Simulation summary

Formula & Space group & Case & lab value & Functional & Remark & Volume [Å³ per atom] \\
\hline
tetragonal TiAg2 & P4/nmm, no. 129 & - & - & OFR2 & - & 16.8 \\
AlSb & - & - & volume = 28.86 Å³/atom (diffraction) & PET-OMat-S+D3(BJ) (machine-learned potential) & - & 29.1 \\
orthorhombic TiZr & Pmma, no. 51 & - & - & PET-OMat-S (machine-learned potential) & - & 20.3 \\
cubic PtGe & P2_13, no. 198 & - & PtGe (Pnma): volume = 16.08 Å³/atom (diffraction) & vdW-DF-cx & - & 16.4 \\
tetragonal MgNiO2 & I4_1/amd, no. 141 & +2% (001) biaxial strain & - & MACE-MPA-0 (machine-learned potential) & not the ground state & 9.9 \\
cubic Co2Al3Si & Pn-3m, no. 224 & - & - & PET-OMAD-S (machine-learned potential) & - & 14.0 \\
tetragonal MnCuZn6 & P4/mmm, no. 123 & +1% (001) biaxial strain & - & r2SCAN & - & 13.6 \\
cubic NaAg3TiS4 & P-43m, no. 215 & - & - & PET-OMat-S (machine-learned potential) & - & 24.7 \\